Simulation summary

Crystal; Symmetry; System; expt.; Functional; Remark; Result
Na₄MgTe₂Cl₂; I4/mmm; uniaxial [110] strain of -0.75%; -; PBE; -; "lattice parameter along the a axis 5.872 Å; c-axis lattice parameter 13.75 Å; volumetric mass density 3.099 g/cc; average distance from each atom to its closest neighbor 2.795 Å; shortest center-to-vertex distance in the Cl coordination polyhedron 2.597 Å; longest Cl–X distance (X = first-shell neighbor) 2.978 Å"
chalcopyrite AgInTe₂; -; -; density 6.12 g/cm³ (chalcopyrite, X-ray), a = 6.42, c = 12.59 Å (chalcopyrite, 298 K); r²SCAN; -; "volumetric mass density 5.825 g/cc; average distance from each atom to its closest neighbor 2.801 Å; lattice parameter along the a axis 6.515 Å; c-axis lattice parameter 12.84 Å; avg. NN distance at the In site (4 neighbors) 2.821 Å"
WS₂; -; sheet, in the WSe₂ lattice; -; PBE; -; calculated lowest direct bandgap 1.325 eV
wurtzite CdSe; P6₃mc; uniaxial [0001] strain of -1.5%; -; PBE+D3; without LO-TO splitting; highest phonon wavenumber at q = 0 (without LO–TO splitting) 189 cm-1
Y₂MnAlO₆; R-3; -; -; PET-OMat-S (machine-learned potential); without LO-TO splitting; highest phonon wavenumber at q = 0 (without LO–TO splitting) 667 cm-1
MgIn2SnO6; P-6m2; -; -; PBEsol; doubtful; mean density of states in a window of roughly ±0.2 eV centred on EF 0.046 states/eV per atom
Zn₄SSe₂Te; Pmm2; uniaxial [100] strain of -2%; -; PBE; -; calculated band gap 1.0 eV
CoAs; Pnma; -; density 8.22 g/cm³ (orthorhombic, 298 K), a = 5.28 Å (orthorhombic MnP-type, 300 K, Pnma setting, powder XRD, on the paper's own axes); PBE; -; "volumetric mass density 8.275 g/cc; average distance from each atom to its closest neighbor 2.307 Å; lattice parameter along the a axis 5.316 Å; cell parameter along the b axis 3.472 Å; c-axis lattice parameter 5.821 Å; avg. NN distance at the Co site (6 neighbors) 2.413 Å"
SnHfO₄; P-42₁m; under uniaxial strain of +3% in the [110] direction, other dimensions fixed; -; r2SCAN+rVV10; -; direction-averaged hole mass mh (harmonic mean) 1.737 m_e
HfCo4P2; P42/mnm; -; -; PBE; -; "lattice parameter along the a axis 6.884 Å; c-axis lattice parameter 3.509 Å"
Ti₄Ir₇Co; C2/m; pressure: 5 GPa; -; PBEsol; -; atomic volume 15 Å^3/atom
NaLiTaNbO₆; R3; under uniaxial strain of +3.6% in the [0001] direction, other dimensions fixed; -; PBE; -; "average distance from each atom to its closest neighbor 1.972 Å; shortest center-to-vertex distance in the O coordination polyhedron 1.890 Å; longest O–X distance (X = first-shell neighbor) 2.166 Å"
Hf2VN3; P-3m1; +2.4% biaxial strain in the (11-20) plane; -; PBE; -; "mean density of states in a window of roughly ±0.4 eV centred on EF 0.480 states/eV per atom; elastic strain energy 14.20 meV per atom; direction-averaged in-plane stress σip (positive for tension) 9.050 GPa"
wurtzite ZnSe; -; -; volume 22.39 Å³/atom (diffraction); PBE; -; atomic volume 24 Å^3/atom
HfZrN; Cmmm; in the HfTiN lattice; -; PBE; -; "average distance from each atom to its closest neighbor 2.129 Å; avg. NN distance at the Zr site (3 neighbors) 2.115 Å"
SnCO₄; R-3m; -; -; r²SCAN; -; "volumetric mass density 2.999 g/cc; average distance from each atom to its closest neighbor 1.504 Å; lattice parameter along the a axis 5.350 Å; c-axis lattice parameter 26.09 Å; avg. NN distance at the C site (4 neighbors) 1.373 Å"
Cd4SSeTe2; P3m1; -; -; r²SCAN; -; "volumetric mass density 5.449 g/cc; average distance from each atom to its closest neighbor 2.680 Å; lattice parameter along the a axis 4.448 Å; c-axis lattice parameter 14.51 Å; avg. NN distance at the Cd site (4 neighbors) 2.727 Å"
Hg₂STe; R-3m; pressure: 3 GPa; -; r²SCAN; doubtful: it includes the strain energy of another functional's geometry; enthalpy relative to the P4/nmm phase 10.32 meV per atom
GeSi₂O₆; C222; (001) plane strained biaxially by -2.25%; -; LDA; -; "elastic strain energy 4.804 meV per atom; direction-averaged in-plane stress σip (positive for tension) -2.401 GPa"
HfTi2N3; P-3m1; -1.5% uniaxial strain along [0001]; -; PET-OMat-S (machine-learned potential); -; "elastic strain energy 2.348 meV per atom; axial stress under uniaxial loading (tensile positive) -4.902 GPa"
SiGe; Ama2; uniaxial [100] strain of +0.8%; -; GFN1-xTB (tight binding); -; atomic volume 23 Å^3/atom
B1 NaBr; -; -; volume 26.65 Å³/atom (305 K, diffraction); PBE; -; atomic volume 28 Å^3/atom
Pb₅STe₄; I4/mmm; +2.25% [001]/[100] shear strain; -; PET-MAD-S 1.6 (machine-learned potential); -; "elastic strain energy 0.471 meV per atom; shearing stress (τ) 0.210 GPa"
α-B; -; -2.4% biaxial strain in (10-10), no Poisson relaxation; unstrained B (β-rhombohedral, R-3m): electron mass 4.5 m_e; LDA; -; CBM effective mass 2.61 m_e